DFT results

| Formula | Space group | Case | Theory | Remark | Result | observed |
|---|---|---|---|---|---|---|
| K8Bi3Pa5O24 | P4/m | neutral O vacancy | r2SCAN | - | net moment change per monovacancy (ΔM_vac) 0.00 μB | - |
| Dy3YSe6 | R-3 | - | HSE06 | 4f levels left out | calculated smallest valence-to-conduction band separation at the same k-point 3.06 eV; calculated electronic band gap Eg with SOC included 2.93 eV | - |
| monoclinic LiGdAg₁₅In₁₅Se₁₆S₁₆ | P2 | - | r2SCAN+rVV10 | - | mass per unit volume 5.31 g/cc; E_compound − E_competing phases 27 meV/atom; E_coh per atom 3.50 eV atom⁻¹ | - |
| hexagonal cesium scandium zirconium nitride CsSc₂Zr₂N₅ | P6₃/mmc | - | r2SCAN | - | bulk modulus K 156 GPa | - |
| tetragonal Th-Co-In compound Th₂Co₂In | P4/mbm | - | r2SCAN | - | volume 21.9 Å³ per atom | - |
| Mg3Ni3Al2 | P4/mmm | - | r2SCAN | - | volume 14.7 Å³ per atom | - |
| orthorhombic strontium calcium nitride SrCa₂N₂ | Ibca | (110) surface | r2SCAN+U | - | surface energy per unit area 0.88 J/m² | - |
| Y3InSe6 | Cmc21 | - | r2SCAN+rVV10 | - | formation energy per atom -1.79 eV atom⁻¹ | - |
| orthorhombic nickel zinc arsenide NiZnAs | Pnma | H at an interstitial site | r2SCAN | - | interstitial hydrogen binding energy -0.64 eV; V(host + one H atom) − V(host) 5.6 Å³; change in the cell's net magnetic moment due to a single hydrogen interstitial 0.00 μB | - |
| Hf3PbB5 | R-3m | - | r2SCAN | - | mass per unit volume 11.51 g/cc; E_compound − E_competing phases 45 meV/atom; E_coh per atom 6.76 eV atom⁻¹; N(EF) 0.21 per eV per atom | - |
| trigonal SnGeF₆ | P312 | - | HSE06 | - | calculated bandgap energy 4.58 eV | - |
| trigonal Ni-Cu-In-Ga compound Ni₆Cu₃InGa₂ | P-3m1 | - | r2SCAN | the magnetic order is undecided | highest magnetic moment on any atom 0.31 μB; magnetisation μ0M 0.09 T; magnitude of the spin polarisation P at the Fermi energy 43 %; energy of the lowest non-ferromagnetic order relative to the ferromagnetic state 0.0 meV per magnetic atom | - |
| orthorhombic rubidium copper vanadium selenide Rb₂CuVSe₄ | Fddd | - | r2SCAN+rVV10 | - | net magnetization 0.00 μB/atom | - |
| Cr5O12 | Pbcn | pH: 7 | a Pourbaix diagram (r2SCAN+U, with tabulated energies of ions and oxides) | - | Pourbaix decomposition energy at pH 7 and 1.23 V 0.18 eV atom⁻¹; fraction of non-O, non-H atoms dissolved or released as gas at pH 7 and 1.23 V 100 %; Pilling–Bedworth ratio for the O-containing solids formed at pH 7 and 1.23 V 0.0 | - |
| tetragonal NaBa₃SrSiS₄ | I-4 | - | HSE06 | - | calculated smallest valence-to-conduction band separation at the same k-point 2.14 eV; calculated electronic band gap Eg with SOC included 2.06 eV | - |
| monoclinic silver molybdenum oxide AgMo₃O₁₀ | P2/c | - | HSE06 | - | volume 14.3 Å³ per atom | - |
| monoclinic ZnSc₂GeS₆ | P2₁/c | - | HSE06 | - | calculated bandgap energy 2.79 eV | - |
| orthorhombic Sr₃SiC₂O₄ | Pnma | - | r2SCAN | - | mass per unit volume 3.49 g/cc; E_compound − E_competing phases 145 meV/atom; E_coh per atom 5.89 eV atom⁻¹ | - |
| Be2GaSi2N5 | P21 | - | r2SCAN | - | bulk modulus K 224 GPa | - |
| monoclinic thallium zirconium sulfide TlZr₂S₄ | P2₁/m | - | r2SCAN | - | shear modulus 21 GPa; modulus of elasticity 53 GPa | - |
| tetragonal LiBa₂Th₂ONF₈ | I-4m2 | - | r2SCAN+rVV10 | - | net magnetization 0.00 μB/atom | - |
| orthorhombic Zr-Ir-Zn compound ZrIr₂Zn | Cmcm | (221) surface | r2SCAN | - | workfunction 4.63 eV | - |
| TlScO2(OH)2 | Pm | (001) surface | r2SCAN+rVV10 | may be polar | surface energy per unit area 0.61 J/m² | - |
| Mn4RuSiB2 | I4/mcm | (001) surface | r2SCAN | - | workfunction 4.42 eV | - |
| Sr8InSn7O24 | P-1 | (110) surface | r2SCAN | - | surface energy per unit area 1.34 J/m² | - |
| K2(NO2)Br | Pbca | - | r2SCAN+rVV10 | - | calculated smallest valence-to-conduction band separation at the same k-point 3.00 eV; calculated electronic band gap Eg with SOC included 2.99 eV | - |
| alpha-gallium trifluoride | - | no spin | r2SCAN | - | volume 11.5 Å³ per atom | GaF3 (R-3c): volume 11.77 Å³/atom (293 K, diffraction) |
| Cs2Ba14Ti2O17 | P4/nmm | - | r2SCAN+rVV10 | the magnetic order is undecided | net magnetization 0.00 μB/atom | - |
| K2Pt3S4 | Fmmm | P on S's site | r2SCAN, against HSE06's band edges | - | donor depth below Ec 1.83 eV; acceptor ionization energy ΔEA from the valence band edge 0.83 eV; depth ΔE of the deepest defect level from the closer of Ec and Ev 0.83 eV; acceptor-related emission peak energy 1.01 eV; classical energy barrier to non-radiative capture at the defect 0.65 eV | - |
| pyrochlore-type lanthanum zirconate | - | - | HSE06 | - | static εr 30.4 | static permittivity 25 (ceramic) |
| Mg4Zn3O7 | I4/mmm | interstitial H | r2SCAN, against HSE06's band edges | - | donor depth below Ec 0.12 eV; acceptor ionization energy ΔEA from the valence band edge 3.73 eV; depth ΔE of the deepest defect level from the closer of Ec and Ev 0.12 eV; formation energy of interstitial H⁺ with the Fermi level at the valence band maximum (H₂ gas reference) -0.18 eV | - |
| tetragonal Rh-In-Sn compound Rh₂In₂Sn | P-4c2 | (102) surface | r2SCAN | - | H adsorption energy (r2SCAN) -0.34 eV; S adsorption energy (r2SCAN) -1.00 eV; r2SCAN-calculated ΔΔE_ads(H − S) 0.66 eV | - |